DFT results

MACE-MPA-0 (machine-learned potential) gives MgCu7O8 (Pm) a heat of formation of -0.82 eV atom⁻¹.

HSE06@PBE gives ZrSnPtSe6 (R3) (ε_biax = +0.8% in the (0001) plane) a computed direct gap E_g,dir of 1.537 eV.

PBEsol predicts that VRuO4 (Cmmm) has an atomic volume of 10.0 Å^3/atom.

PBE predicts that MgZnHgTe3 (C222) has a computed bandgap of 0.80 eV.

SevenNet-0 (machine-learned potential) gives Al2B3N5 (R3m) (+3% uniaxial strain along [0001], other dimensions held) a strain energy E_s of 13.35 meV per atom and a uniaxial stress (tension positive) of 17.69 GPa.

HSE06@PBE gives beta-Si3N4 (ε_biax = +3.6% in the (0001) plane) a computed direct gap E_g,dir of 5.556 eV. Experimentally, unstrained Si3N4 (Fd-3m) has a band gap of 5.05 eV.

mBJ predicts that ordered ZnSi0.5Ge0.5N2 (Pc) (ε_biax = -1% in the (001) plane) has an electron band mass of 0.31 m₀.

rSCAN predicts that WC-type CrC has an atomic volume of 8.2 Å^3/atom.

PBE+D3(BJ) gives In2GaAs3 (I-4m2) (ε_biax = +2.4% in the (001) plane) an atomic volume of 27.1 Å^3/atom.

HSE06@PBE predicts that a sheet of In3GaTe4 (on the lattice of In3GaSe4) (remark: doubtful) has a CBM depth below vacuum of 3.62 eV.

SevenNet-l3i5 (machine-learned potential) gives Ge3CO8 (Cmmm) (remark: doubtful: it relaxed to a cell whose proportions differ from the given one's by over 8%) a heat of formation of -0.93 eV atom⁻¹.

PBE gives wurtzite GaP (P63mc) a lattice parameter along the a axis of 3.880 Å, a cell length c of 6.393 Å, a mass per unit volume of 4.012 g cm⁻³, a ⟨d_NN⟩ of 2.381 Å, a shortest Ga–X distance (X in the first shell) of 2.381 Å and a longest Ga bond length in the first coordination shell of 2.391 Å. Measurements on GaP (P63mc) find a = 3.839, c = 6.34 Å (nanostructure, powder X-ray diffraction). Measurements on GaP (cubic -43m, F-43m) find a density of 4130 kg/m³.

PBE predicts that ordered Sn0.5Si0.5C (P63mc) has an atomic volume of 13.3 Å^3/atom.

PBE gives Ga7CCl12 (R-3) a lattice parameter along the a axis of 13.01 Å, a cell length c of 9.092 Å, a mass per unit volume of 3.457 g cm⁻³, a ⟨d_NN⟩ of 2.407 Å, a shortest C–X distance (X in the first shell) of 2.339 Å and a longest C bond length in the first coordination shell of 2.339 Å.

HSE06@PBE gives ordered Mg0.75Zn0.25O (P4/mmm) (ε = -4.5% along [001], all other strain components zero) a computed direct gap E_g,dir of 6.163 eV.

PBE+D3 gives Cd2Hg2S3Te (P3m1) (remark: doubtful) a G_Hill of 10.28 GPa, a Young's modulus (Voigt–Reuss–Hill average) of 28.84 GPa, an elastic tensor component C11 of 63.71 GPa, an elastic tensor component C12 of 49.65 GPa, an elastic tensor component C13 of 35.32 GPa and an elastic tensor component C33 of 80.04 GPa.

PBEsol gives LaH2F (P4/mmm) a lowest optical-branch frequency at the BZ center (negative for an imaginary mode) of -302.6 cm-1.

PBEsol gives Ge3Sn (P3m1) an atomic volume of 26.0 Å^3/atom.

PBE+D3(BJ) predicts that tetragonal Bi2Pd (ε_biax = -1.2% in the (001) plane) has an atomic volume of 23.8 Å^3/atom. Measurements on unstrained Bi2Pd (I4/mmm) find a volume of 24.46 Å³/atom (diffraction).

revTPSS predicts that ordered Sr0.5Ca0.5PbO3 (P4/mmm) (remark: doubtful) has an electronic DOS in a window of about ±0.2 eV centered on the Fermi energy of 0.072 states/eV per atom.

PET-OMAD-S (machine-learned potential) predicts that cubic Laves phase Au2Bi (at 1.5 gigapascals) (remark: without LO-TO splitting) has a highest optical phonon frequency at Γ of 194 cm-1.

PBE gives In8SeSTe6 (Cmm2) (at 2 GPa) an atomic volume of 29.9 Å^3/atom.

rVV10 gives PdPtSe4O10 (P-1) an atomic volume of 14.8 Å^3/atom.

r2SCAN predicts that a two-dimensional crystal of ZrBr2 (remark: doubtful) has an electron band mass of 0.70 m₀.